Simulation summary

PET-OMat-S (machine-learned potential) predicts that tetragonal AlW2V3 (space group P4/mmm) has a bulk modulus of 191 GPa. v2-sregTM gives trigonal Pt2Sn3S7Se3 (space group P3m1) an electron effective mass of 0.54 electron masses. r²SCAN+SOC predicts that TiAl3-type Pd3Ta has a formation energy of -0.49 eV per atom. In the lab, it shows a formation enthalpy of -0.3742 eV/atom (direct synthesis calorimetry at 1473 K). DFT (r2SCAN) gives tetragonal SnNa2MgS4 (space group I-4) a lowest optical phonon at the zone centre (negative if imaginary) of 94.56 cm⁻¹, a mean electronic relative permittivity of 3.853, a long-wavelength refractive index (mean over directions) of 1.963 and a birefringence (extraordinary less ordinary index) of 0.014. DFT (PBEsol) gives monoclinic GaIn5N5As (space group Cm) (+2% equibiaxial strain in (001), other strain components zero) a density of states within about 0.4 eV of the Fermi level of 0.077 states/eV per atom, an energy relative to the unstrained cell of 9.962 meV/atom and a mean in-plane stress, positive in tension of 4.818 GPa. hybrid DFT (HSE06) predicts that tetragonal RhYC (space group P42/mmc) (at the lattice parameters of YCoC) has a density of states within about 0.2 eV of the Fermi level of 0.378 states/eV per atom, a shear modulus (Hill average) of 69.42 GPa, a Young's modulus (Hill average) of 183.9 GPa, an elastic constant C11 of 522.7 GPa, an elastic constant C12 of 78.08 GPa and an elastic constant C13 of 96.73 GPa. DFT (PBEsol) predicts that FeMnPtPd2Ni3 (space group Pm) has a theoretical band gap of 0.00 eV. HSE06+D3 gives Si2H2Cl4 (space group P21/c) (at 2 GPa) a lowest optical phonon at the zone centre (negative if imaginary) of 42.74 cm⁻¹.